Simulation summary

Task: estimate the SevenNet-l3i5 (machine-learned potential) result for HfV3O8 (Pmmm).
Answer: G_H 90.18 GPa and aggregate Young's modulus Y (VRH) 240.1 GPa

Q: What does DFT-PBE give for ε-FeSi-type NiSi (remark: doubtful: it includes the strain energy of another functional's geometry)?
A: The ΔE_f is -0.38 eV/atom.
When NiSi (Pnma) is measured, the formation enthalpy is -85.9 kJ/mol.

Q: What does MACE-MPA-0 (machine-learned potential) give for Mg2CdCu3O6 (No. 155)?
A: The min. optical phonon freq. at Γ (imag. as negative) is -94.84 1/cm.

Q: What does DFT-PBEsol give for δ′-NbN (No. 194)?
A: The DOS within ~0.2 eV of E_F is 0.200 states/eV per atom and the mean Fermi velocity ⟨v_F⟩ is 4.761 10⁵ m/s.

Q: What does PET-MAD-S 1.6 (machine-learned potential) give for LiInC12 (No. 191)?
A: The elastic stiffness coefficient c11 is 624.8 GPa, the elastic stiffness coefficient c12 is 134.2 GPa, the elastic stiffness coefficient c13 is 2.33 GPa, the elastic stiffness coefficient c33 is 41.15 GPa and the elastic stiffness coefficient c44 is -4.99 GPa.

Q: What does SevenNet-l3i5 (machine-learned potential) give for Na2MnCl4 (No. 55) (+3% [001] uniaxial strain)?
A: The E(ε) − E(0) is 2.125 meV/atom and the uniaxial stress (+ tensile, − compressive) is 0.955 GPa.

Q: What does DFT (LDA) give for TiSnS3Se (No. 156) (under biaxial strain of +0.8% in the (0001) plane)?
A: The E(ε) − E(0) is 1.297 meV/atom and the ⟨σ_∥⟩ (tension positive) is 1.250 GPa.

Task: estimate the DFT-PBE result for α-GeTe (No. 160).
Answer: orientationally averaged effective hole mass (harmonic average) 0.192 m0, G_H 24.55 GPa, aggregate Young's modulus Y (VRH) 59.06 GPa, elastic stiffness coefficient c11 88.94 GPa and elastic stiffness coefficient c12 17.42 GPa
Measurements on it find a hole mass of 0.3 m_e (2e+20 carriers per cm³, density-of-states), a shear modulus of 23.4 GPa (ultrasonic pulse-echo time of flight) and a Young's modulus of 50.9 GPa (resonant ultrasound spectroscopy at room temperature).

Task: estimate the DFT-r2SCAN result for SrPbTi2O6 (No. 123) (under biaxial strain of +1.2% in the (001) plane).
Answer: E(ε) − E(0) 3.860 meV/atom and ⟨σ_∥⟩ (tension positive) 4.174 GPa

Task: estimate the optB88-vdW result for CaPbTe2 (No. 123) (under biaxial strain of +2.4% in the (001) plane).
Answer: effective mass of electrons 0.15 m0

Task: estimate the DFT-PBE result for Rh6PbGe (No. 187) (under biaxial strain of -1.2% in the (0001) plane).
Answer: calculated VBM–CBM gap 0.00 eV

Q: What does PET-OMat-S (machine-learned potential) give for Pb4Zn2SeTe5 (No. 6) (-0.5% [100] uniaxial strain)?
A: The average volume per atom is 34.4 Å3/atom.

Q: What does DFT-PBE give for Pt7FeNi8 (No. 69) (at the lattice parameters of Mn7FeNi8)?
A: The calculated VBM–CBM gap is 0.00 eV.

Q: What does PET-OMat-S (machine-learned potential) give for CoAgAl2 (No. 123) ((001) plane strained biaxially by -3.6%, remaining dimensions unchanged) (remark: without LO-TO splitting)?
A: The maximum zone-center phonon frequency (no LO-TO splitting) is 316 1/cm.

Q: What does PET-OMat-S (machine-learned potential) give for SrBeTiPb2 (P4/nmm)?
A: The average volume per atom is 24.9 Å3/atom.

Task: estimate the SevenNet-0 (machine-learned potential) result for hcp Ir (P63/mmc) (-3% biaxial strain in the (0001) plane, other dimensions held) (remark: without LO-TO splitting).
Answer: maximum zone-center phonon frequency (no LO-TO splitting) 143 1/cm

Q: What does DFT-PBE give for Ga6BSi2 (No. 189)?
A: The average volume per atom is 16.5 Å3/atom.

Q: What does GFN1-xTB (tight binding) give for PbGe9 (R3m)?
A: The average volume per atom is 25.9 Å3/atom.

Task: estimate the r²SCAN+rVV10 result for WMoTe4 (P-6m2).
Answer: ΔE_f -0.19 eV/atom

Q: What does DFT-HSE06 give for GdYO3 (P3m1)?
A: The maximum local spin moment is 6.845 μB.

Task: estimate the SevenNet-l3i5 (machine-learned potential) result for Nowotny–Juza LiMgAs (-0.75% [001] uniaxial strain).
Answer: E(ε) − E(0) 0.237 meV/atom and uniaxial stress (+ tensile, − compressive) -0.504 GPa

Task: estimate the DFT-PBE result for TiZn (No. 166) (remark: doubtful: it includes the strain energy of another functional's geometry).
Answer: energy relative to the CsCl-type phase 155.8 meV/atom

Q: What does DFT-PBE give for GeSi2N4 (No. 11) (+0.5% [001] uniaxial strain)?
A: The orientationally averaged effective hole mass (harmonic average) is 1.164 m0, the E(ε) − E(0) is 0.231 meV/atom and the uniaxial stress (+ tensile, − compressive) is 1.415 GPa.

Q: What does DFT-PBEsol give for ZrSi2N4 (No. 160) (at the lattice parameters of GeSi2N4)?
A: The total (electronic + ionic) dielectric constant is 20.9.